Simulation summary

TiTaSi4 (Amm2) (biaxially strained by +0.75% in the (001) plane) was studied in DFT-PBEsol, where its maximum distance from Si to its first-shell neighbors equals 2.769 Å and its strain perpendicular to the (001) plane equals -0.731 %. zinc-blende ZnSe (F-43m) (-1.5% biaxial strain in the (001) plane) was studied in DFT-PBE, where its strain energy per atom equals 2.167 meV/atom and its average in-plane normal stress (+ tensile, − compressive) equals -1.071 GPa. ordered MnGa0.5Al0.5Sn (P4mm) was studied in MACE-MPA-0 (machine-learned potential), where its volume per atom equals 17.8 A^3/atom. Within DFT-PBEsol, KMgYN2 (P-4m2) (under 3 GPa) is found to have a conduction-band effective mass of 0.33 m0. Ruddlesden–Popper Sr3Ti2O7 (I4/mmm) (-2% biaxial strain in the (001) plane) was studied in DFT-PBE, where its a-axis length equals 3.856 Å, its cell parameter along the c axis equals 20.77 Å, its density ρ equals 5.061 g/cm^3, its nearest-neighbor distance averaged over all atoms equals 2.112 Å, its shortest bond length from O to its first coordination sphere equals 1.928 Å and its maximum distance from O to its first-shell neighbors equals 2.027 Å. Measurements on unstrained Sr3Ti2O7 (Ruddlesden-Popper n=2, I4/mmm) find a = 3.9 Å. Within DFT-PBE, NiCo5Pd2 (P3m1) (+3% biaxial strain parallel to (0001), zero out-of-plane strain) is found to have a magnetic moment of 1.21 μB/atom. HfZrGe2O8 (I-4) (+1.6% biaxial strain in the (001) plane) was studied in DFT-PBE, where its strain energy per atom equals 7.512 meV/atom and its average in-plane normal stress (+ tensile, − compressive) equals 6.964 GPa. Sr2FeTaO6 (P4/mmm) was studied in DFT-r2SCAN, where its N(E) within ~0.2 eV of EF equals 0.144 states/eV per atom, its spin polarisation of the electronic states near the Fermi level equals -67.48 % and its maximum site-projected spin moment equals 3.995 μ_B. CaSi2 (Fm-3m) was studied in DFT (LDA) (remark: doubtful: it includes the strain energy of another functional's geometry), where its total-energy difference E − E_R-3m equals 852.4 meV/atom. In2GaPAs2 (P3m1) (+2% [0001] uniaxial strain) was studied in DFT-r2SCAN, where its volume per atom equals 26.0 A^3/atom. CdMnO2 (R-3m) (biaxially strained by +1.2% in the (0001) plane) was studied in DFT-PBE, where its volume per atom equals 12.5 A^3/atom. Within Tersoff (force field), C (Fd-3m) (+1.5% uniaxial strain along [001]) is found to have a volume per atom of 5.7 A^3/atom. When unstrained C (Fd-3m) is measured, the volume is 5.67 Å³/atom (323 K, diffraction).